First-principles data

- Ca3VN3 [No. 63], (001) surface, thickness t = 5.0 Å: PBEsol calculated band gap 0.90 eV
- Hf4Mn [No. 87]: HSE06 calculated band gap 0.00 eV
- MgCu3Zn2, thin film exposing the (10-10) face, approximately 11 Å thick, with Pt on the outermost Cu sites: PBEsol calculated band gap 0.00 eV
- zirconium digermanide [No. 180]: WC calculated band gap 0.00 eV [experimental value: ZrGe2 (oC12 (ZrSi2), Cmcm): band gap = 0 eV (a metal, no gap)]
- KLiS [No. 129], (100) surface, thickness t = 8.5 Å: r2SCAN+rVV10 calculated band gap 2.83 eV
- ScCoCuIn [No. 216], (110) surface, thickness t = 6.6 Å: HSE06 calculated band gap 0.00 eV
- Hf2Ta2C3 [No. 12], (001) surface, thickness t = 15.9 Å: r2SCAN+SOC calculated band gap 0.00 eV
- Ca2PbI6 [No. 162], free-standing 2D crystal, layer number N = 1: r2SCAN calculated band gap 3.96 eV
- Y2InGaAl3N7 [No. 8]: HSE06 calculated band gap 2.86 eV
- hexalithium uranate [No. 166]: HSE06 calculated band gap 4.15 eV
- ZrPt4Pd [Cmcm], (010) surface, 17.8 Å film: PBEsol calculated band gap 0.00 eV
- Hf4Fe [No. 87], (100) surface, thickness t = 7.7 Å: HISS calculated band gap 0.00 eV
- BaCo2F6 [No. 162], (11-20) surface, thickness t = 8.0 Å: HSE06 calculated band gap 4.81 eV
- Ba4PBiO [No. 107], (100) surface, thickness t = 10.2 Å: HSE06 calculated band gap 0.71 eV
- zircon-type scandium orthovanadate, (110) surface, thickness t = 7.2 Å: HISS calculated band gap 4.73 eV [experimental value: bulk ScVO4 (I41/amd): optical gap = 3.49 eV (77 K, lowest band of the luminescence excitation spectrum)]
- Sn11Si [No. 5]: HSE06 calculated band gap 0.50 eV